According to GGA-PBEsol, In substituting for Sn in SnSiGe2 in Pmn21 (1 in 8) has a lattice constant a of 4.065 Å, a lattice constant b of 8.248 Å, a lattice constant c of 5.856 Å, a mean distance from the doped site to its 4 nearest neighbours of 2.602 Å and a change in volume per atom of -0.221 %.
According to GGA-PBE, a (001)-oriented surface of Al1 N3 Sc2 in Immm (18.5-Å-thick slab) has a mean distance to the nearest neighbour of 2.109 Å, a distance between the film's outermost nuclei of 16.71 Å and a shortest distance between two atoms of 1.975 Å.
At the GGA-PBEsol level, a neutral C vacancy in NbC in I4/mmm (under +1.6% of biaxial strain in the (001) plane, 32-atom cell) shows a mean outward shift of the defect site's first shell of neighbours of 0.129 Å and a largest shift of a host atom of 0.141 Å.
According to r2SCAN+rVV10, F_i^{0} in Al3 Cd1 Ga1 O8 Zn1 in R3m (simulation box of 28 atoms) has a net spin moment of the cell of 1 μB and a largest spin moment on one atom of 0.595 μB.
At the GGA-PBEsol level, N substituting for O in rutile HfO2 in P42/mnm (12.5% N) shows a lattice constant a of 4.862 Å, a lattice constant c of 3.219 Å, a mean distance from the doped site to its 3 nearest neighbours of 2.145 Å and a change in volume per atom of 1.610 %.
According to LDA, the (001) surface of rock-salt MgSe in Fm-3m (8.2 Å film) (remark: doubtful: it includes the strain energy of another functional's geometry) has a surface energy of 0.51 J/m2.
According to GGA-PBE, a (100)-oriented surface of Ge1 O4 Si1 in Cmmm (9.2-Å-thick slab) has an ionization potential of 7.76 eV.
At the GGA-PBE level, a (100)-oriented surface of As2 Ga1 In2 N1 in Imm2 (7.8-Å-thick slab) shows a surface energy of 0.26 J/m2.
According to GGA-PBEsol, Hg2 Mn1 S3 in I-4m2 has a lattice constant a of 4.031 Å and a lattice constant c of 17.19 Å.
According to r²SCAN, Si_Ge in C5 Ge3 in P-43m (1 in every 24 substituted) has a substitution energy of -1.41 eV.
According to r²SCAN, C in Fd-3m has a shear modulus (Hill average) of 548.8 GPa, a Young's modulus (Hill average) of 1171 GPa, an elastic constant C11 of 1112 GPa, an elastic constant C12 of 120.3 GPa, an elastic constant C44 of 587.1 GPa and a Poisson's ratio (Hill average) of 0.067. As measured, it has a shear modulus of 535 GPa (diamond, Voigt-Reuss-Hill average), a Young's modulus of 1141 GPa (diamond, indenter tip), a C11 of 1040 GPa (diamond), a C12 of 124 GPa (single crystal, 300 K), a C44 of 577.6 GPa (diamond, single crystal, isotopically enriched, 99.2% 13C, Brillouin scattering) and a Poisson's ratio of 0.07 (diamond, indenter).
At the GGA-PBEsol level, In_Pd in kotulskite (PdTe) in P63/mmc (1 in every 16 substituted) shows a substitution energy of 0.80 eV.
According to vdW-DF2, a 2D sheet of 2H-GaS (1L nanosheet) has an electron affinity of 4.77 eV.
According to PET-MAD-S 1.6 (machine-learned potential), the (010) surface of RbAgHfTe3 in P21/m (4.2 Å film) has a surface energy of 0.24 J/m2.
According to PBE+D3(BJ), Al2 Ga2 In4 S3 Se5 in Pm has an electron effective mass of 0.15 m_e.
According to PBE+D3, a neutral I vacancy in Ba2OI2 in Ibam (30-atom cell, from the pure elements) (remark: doubtful: it includes the strain energy of another functional's geometry) has a formation energy of 3.97 eV.
At the PBE+D3(BJ) level, a 2D sheet of Se8 Ti1 Zr3 in Pmm2 (2 ML) shows a mean distance to the nearest neighbour of 2.559 Å, a height between the outermost atoms of 13.76 Å and a mean spacing of the layers of 7.725 Å.
At the GGA-PBEsol level, V_Ge^{0} in Ge1 O6 Sn1 Zn2 in R3 (simulation box of 40 atoms) shows a net spin moment of the cell of 4.001 μB and a largest spin moment on one atom of 0.304 μB.
At the rVV10 level, Mo2 S3 Se1 in Pm shows a formation energy of -0.87 eV/atom.
At the HSE level, a (010)-oriented surface of Mg5 O6 Zn1 in Cmmm (12.7-Å-thick slab) shows an ionization potential of 5.53 eV.
At the PBE+D3(BJ) level, Bi1 Sb3 Te6 in Cm shows a volume of 32.0 Å³/atom.
At the LDA level, O_i^{0} in N2 Ti1 Zr1 in R-3m (28-atom simulation cell, with respect to the elemental phases) (remark: doubtful: it includes the strain energy of another functional's geometry) shows a formation energy of -0.62 eV.
At the optB88-vdW level, a (110)-oriented surface of cubic K3Sb in Fm-3m (14.5-Å-thick slab) (remark: doubtful: it includes the strain energy of another functional's geometry) shows a surface energy of 0.44 J/m2.
According to GGA-PBE, Ge1 Si1 in P3m1 has a formation energy of 0.02 eV/atom.
According to HSE06@PBE, a (110)-oriented surface of zincblende AlAs (6.1-Å-thick slab) has a calculated smallest direct gap of 1.253 eV. Experiment gives bulk AlAs (zincblende, F-43m) a smallest direct gap of 3.02 eV (300 K, earlier measurement quoted from literature).
At the GGA-PBEsol level, a (101)-oriented surface of Rh1 Zr2 in I4/mcm (8.4-Å-thick slab) shows a work function of 3.80 eV.
According to PET-OMat-S (machine-learned potential), Ni7 Pt1 in C2/m has a bulk modulus of 207 GPa.
At the RPBE level, a (001)-oriented surface of Ce1 Te1 in Fm-3m (6.2-Å-thick slab) (remark: doubtful: it includes the strain energy of another functional's geometry) shows a surface energy of 0.21 J/m2.
According to rev-vdW-DF2, a sheet of Sn2Ge2SeS3 (remark: doubtful) has an electron affinity of 4.19 eV.
According to LDA, In4 P3 Sb1 in P-43m has a longitudinal speed of sound in a polycrystal of 4.351 km/s, a transverse speed of sound in a polycrystal of 2.296 km/s and an elastic Debye temperature of 254.5 K.
At the r²SCAN level, a (001)-oriented surface of MoPt2-type VPt2 (16.8-Å-thick slab) (remark: doubtful: it includes the strain energy of another functional's geometry) shows a surface energy of 2.45 J/m2.
At the vdW-DF-cx level, Na4 S1 Se5 in Cm shows a formation energy of -0.67 eV/atom.